Calculated properties

formula & space group & system & functional & remark & result & measured \\
\hline
MoReS2Te2 & Imm2 & (110) surface, 5.1 Å film & r2SCAN & doubtful: it includes the strain energy of another functional's geometry & γ$_{surf}$ 0.51 J/m2 & - \\
TiMoS$_{2}$Se$_{2}$ & P-6m2 & $\mathrm{Cl_{S}}$ center, 1 of 8 replaced & PBE+D3(BJ) & - & unit cell dimension a 3.290 Å; lattice constant c 12.21 Å; average distance from the dopant site to its 3 nearest neighbors 2.528 Å; ΔV/V (per-atom volumes) 1.122 % & - \\
Ga2SeS & Cm & - & PBE+D3(BJ) & - & average spacing between adjacent layers 7.827 Å & - \\
AgInGe$_{2}$O$_{6}$(11-20) surface & R-3 & 7.8 Å thick film & HSE06@PBE & - & computed E$_{g}$ (direct) 2.598 eV & - \\
face-centered cubic Ru & - & $\mathrm{Ru_{i}}$[0] center, relative to the pure elements, supercell of 27 atoms & GFN1-xTB (tight binding) & - & E$_{f}$ 6.66 eV & - \\
wurtzite ZnO & P63mc & (10-10) surface, 11.2 Å film & HSE06@PBE & - & computed E$_{g}$ (direct) 2.565 eV & bulk ZnO (P63mc): band gap = 3.35 eV (300 K) \\
HfZrS2Se2 & Cm & sheet, 1 layer & LDA & - & computed E$_{g}$ (direct) 0.460 eV & - \\
Ti-Nb-Co compound TiNbCo$_{4}$ & F-43m & $\mathrm{V_{Ti}}$[0] center, 24-atom simulation cell & PBEsol & - & electronic density of states near the Fermi level (within about 0.4 eV) 1.411 states/eV per atom; spin polarization near E$_{F}$ -6.44 % & - \\
Ti$_{4}$AlC$_{2}$Sb & P-6m2 & $\mathrm{Ge_{Al}}$ center, 1 of 4 replaced & PBE & doubtful: it includes the strain energy of another functional's geometry & substitutional energy -0.44 eV & - \\
HfMoN$_{2}$O$_{2}$ & C2/m & - & r2SCAN+rVV10 & - & computed bandgap 0.97 eV & - \\
SnGeBi$_{4}$Te$_{8}$ & C2/m & - & r2SCAN+rVV10 & doubtful: it includes the strain energy of another functional's geometry & E$_{form}$ -0.21 eV atom⁻¹ & - \\
Y2ScAlN4 & R3m & - & PET-OMAD-S (machine-learned potential) & - & G$_{H}$ 110.2 GPa; Young's modulus E in the Hill approximation 275.8 GPa; elastic tensor component C$_{11}$ 333.1 GPa; elastic tensor component C$_{12}$ 128.7 GPa; elastic tensor component C$_{13}$ 88.58 GPa; elastic tensor component C$_{33}$ 384.9 GPa & - \\
NbPO$_{5}$ & P4/nmm & - & PW91 & - & E$_{form}$ -2.52 eV atom⁻¹ & - \\
Cu-Al compound CuAl$_{3}$ & C2/m & $\mathrm{Sn_{Al}}$ center (next to 8 Al and 4 Cu), 1 of 27 replaced & PBEsol & - & substitutional energy 0.64 eV & - \\
In-Ag-Sn compound In$_{2}$AgSn & P4/mmm & (110) facet, 4.7 Å thick film & PBE & - & E$_{vac}$ − E$_{F}$ 4.21 eV & - \\
AgBiAsI & R3m & $\mathrm{V_{As}}$[0] center, relative to the pure elements, supercell of 28 atoms & PET-OMAD-S+D3(BJ) (machine-learned potential) & - & E$_{f}$ 0.42 eV & - \\
calcium bismuth oxide CaBi$_{2}$O$_{4}$ & Imma & $\mathrm{Sb_{Bi}}$ center (4-fold site), 1 of 8 replaced & r2SCAN & - & computed max. energy gap near E$_{F}$ 2.046 eV; computed electronic gap between occupied and empty levels 2.046 eV & - \\
L12 Fe$_{3}$Ge(111) surface & - & 8.3 Å thick film & MACE-MPA-0 (machine-learned potential) & - & γ$_{surf}$ 1.62 J/m2 & - \\
Ti3Mo3Al2C4 & P3m1 & - & MACE-MPA-0 (machine-learned potential) & - & E$_{form}$ -0.46 eV atom⁻¹ & - \\
CsCl-type ScAl(110) surface & - & 7.1 Å thick film & WC & - & E$_{vac}$ − E$_{F}$ 3.97 eV & - \\
Ca3Ag3PAs2 & P3 & - & PBE+D3 & - & computed electronic gap between occupied and empty levels 0.064 eV & - \\
rutile VO$_{2}$(001) surface & - & 5.6 Å thick film & revPBE & - & E$_{vac}$ − E$_{F}$ 4.50 eV & VO2 (P21/c): work function = 4.81 eV \\
Co & Fm-3m & - & PBEsol & - & electronic density of states near the Fermi level (within about 0.4 eV) 1.159 states/eV per atom; spin polarization near E$_{F}$ -58.88 %; largest on-site spin moment 1.592 Bohr magnetons & Co (cubic close-packed (fcc), nanocrystalline, Fm-3m): ordered moment = 1.8 μB (film, 21.6 nm, for Co, 300 K, SQUID magnetometry) \\
Al$_{2}$SbAs & Pmc2$_{1}$ & - & PBE & - & isotropic aggregate V$_{P}$ 5.083 km s⁻¹; isotropic aggregate V$_{S}$ 2.891 km s⁻¹; Debye temperature derived from elastic moduli 320.1 K & - \\